DFT results

As measured, GaP (F-43m) has a volume of 20.24 Å³/atom (diffraction). According to r2SCAN, zinc-blende GaP in F-43m has a volume of 20.2 Å^3/atom. At the MACE-MPA-0 (machine-learned potential) level, tetragonal SrTi2ZrO6 in P4/mmm shows a volume of 11.8 Å^3/atom. When unstrained TiRh (P4/mmm) is measured, the volume is 14.60 Å³/atom (diffraction). At the PBE level, TiRh in P4/mmm (-3% biaxial strain in the (110) plane) shows a volume of 14.6 Å^3/atom. At the PBE level, rhombohedral HfMoC2 in R-3m shows a volume of 11.4 Å^3/atom. At the PBEsol level, GaAlBi2 in P3m1 shows a volume of 31.9 Å^3/atom. As measured, Ag (Fm-3m) has a volume of 16.87 Å³/atom (diffraction). According to EAM (force field), fcc Ag has a volume of 17.1 Å^3/atom. According to PBE+D3(BJ), trigonal Hf2ZrSe6 in P-3m1 (-2% biaxial strain in the (0001) plane) has a volume of 23.5 Å^3/atom. At the EAM (force field) level, monoclinic Cu4Al3 in C2/m (+2% biaxial strain in the (001) plane) shows a volume of 13.0 Å^3/atom. According to PBEsol, orthorhombic ordered CdS0.5Se0.5 in I212121 has a volume of 26.5 Å^3/atom. In the lab, CdS (F-43m) at ambient pressure shows a volume of 24.81 Å³/atom (diffraction). At the Stillinger-Weber (force field) level, CdS in P63mc (at 0.5 GPa) shows a volume of 24.6 Å^3/atom. At the PBEsol level, tetragonal Zr4TaC5 in I4/mmm (-1.6% uniaxial strain along [100]) shows a volume of 12.2 Å^3/atom. In the lab, PbZrO3 (Pbam) shows a volume of 14.25 Å³/atom (300 K, diffraction). According to CHGNet 0.3.0 (machine-learned potential), tetragonal PbZrO3 in P4mm has a volume of 15.3 Å^3/atom. At the r2SCAN+rVV10 level, triclinic MoTe4Br in P-1 (at 4 GPa) shows a volume of 27.2 Å^3/atom. At the r2SCAN level, MnFeGa4O8 in F-43m (remark: not the ground state) shows a volume of 10.8 Å^3/atom. According to optB88-vdW, Li4AuCuSb2 in R3m (+1% biaxial strain in the (0001) plane) has a volume of 17.6 Å^3/atom. According to PBE+D3(BJ), PbGePAs in R3m (at 2 GPa) has a volume of 27.0 Å^3/atom. According to PBE+U, orthorhombic KFeCrF6 in Imma has a volume of 16.0 Å^3/atom. In the lab, LiAlGe (F-43m) shows a volume of 17.81 Å³/atom (293 K, diffraction). At the PBEsol level, LiAlGe in F-43m shows a volume of 17.8 Å^3/atom. According to LDA, orthorhombic GeSSe in I212121 (remark: doubtful: it relaxed to a cell whose proportions differ from the given one's by over 8%) has a volume of 23.6 Å^3/atom. According to LDA, monoclinic Ni4Hg3Sn3 in P2/m (+1.5% biaxial strain in the (001) plane) has a volume of 17.1 Å^3/atom. Experiment gives CsPbF3 (Pm-3m) a volume of 21.77 Å³/atom (diffraction). According to MACE-MPA-0 (machine-learned potential), cubic perovskite CsPbF3 has a volume of 23.7 Å^3/atom. According to PBE, orthorhombic IrPtO4 in Cmmm (+2% uniaxial strain along [100]) has a volume of 11.3 Å^3/atom. When Re (P63/mmc) at ambient pressure is measured, the volume is 14.71 Å³/atom (diffraction). At the EAM (force field) level, hexagonal close-packed Re (at 2.5 GPa) shows a volume of 14.6 Å^3/atom. According to PBE, hexagonal LiLa2ZnIn2 in P-6m2 has a volume of 26.4 Å^3/atom.